PET-MAD-S 1.6 (machine-learned potential) run on orthorhombic ScGa₂AlN₄ (Cmmm, #65), ε_biax = +2% in the (010) plane (remark: without LO-TO splitting) finished: maximum zone-center phonon frequency (no LO-TO splitting) = 713 cm-1
MACE-MPA-0 (machine-learned potential) run on hexagonal Ta₄ZrVN₆ (P6̄, #174) finished: wavenumber of the lowest-lying optical phonon at the Brillouin zone centre (negative if imaginary) = 60.86 cm-1
GGA-PBEsol run on wurtzite SiC, B4-type starting model finished: vt (polycrystal) = 7.580 km s⁻¹, elastic-constant Debye temperature TD = 1140 K [expt.: SiC (3C, F-43m): Debye temperature = 1200 K (300 K); SiC (phase not stated): transverse speed of sound = 7.3 km/s]
TM run on scheelite LaNbO₄, ε_biax = -0.8% in the (001) plane finished: atomic volume = 13.9 A^3/atom [expt.: unstrained LaNbO4 (C2/c): volume = 13.95 Å³/atom (diffraction)]
HSE06+D3 run on monoclinic ZrS₃ (P2₁/m, #11) finished: minimum distance from Zr to its nearest neighbors = 2.596 Å, longest Zr bond length in the first coordination shell = 2.715 Å
GGA-PBEsol run on trigonal In₂BN₂As (P3m1, #156) finished: E_form = 0.15 eV per atom
GGA-PBEsol run on orthorhombic Ag₈InSn₃ (Imm2, #44) finished: mean density of states in a window of roughly ±0.4 eV centred on EF = 0.242 states/eV per atom, arithmetic mean of the Voigt and Reuss shear moduli = 26.42 GPa, Hill Young's modulus EH = 72.30 GPa, highest zone-center phonon frequency of the computed cell = 147.5 cm-1, energy of mixing ΔE_mix (reference states: Ag₂In and Ag₂Sn, both in space group Cmcm) = -6.859 meV per atom, Poisson's ratio νH in the Hill approximation = 0.368
r²SCAN run on orthorhombic SnGeSi₄ (Imm2, #44) finished: a-axis length = 3.997 Å, lattice parameter b = 4.002 Å, cell parameter along the c axis = 17.03 Å, crystal density = 3.702 g/cc, mean nearest-neighbour distance = 2.425 Å, minimum distance from Si to its nearest neighbors = 2.386 Å
evGW@r2SCAN run on rhombohedral Zn₂Mg₂SeTe₃ (R3m, #160), +2% strain applied along the [112̄0] axis finished: calculated bandgap energy = 3.00 eV
PET-OMat-S (machine-learned potential) run on rhombohedral In₂Al₂P₃Sb (R3m, #160), ε_biax = +2% in the (112̄0) plane finished: energy difference ΔE with respect to the unstrained lattice = 7.412 meV per atom, mean in-plane stress (negative in compression) = 2.285 GPa
GGA-PBEsol run on rhombohedral CdZn₃Se₂Te₂ (R3m, #160), +0.75% strain applied along the [112̄0] axis (remark: without LO-TO splitting) finished: maximum zone-center phonon frequency (no LO-TO splitting) = 222 cm-1
r²SCAN run on orthorhombic AgCu₂Bi (Pmmn, #59) finished: wavenumber of the lowest-lying optical phonon at the Brillouin zone centre (negative if imaginary) = 34.31 cm-1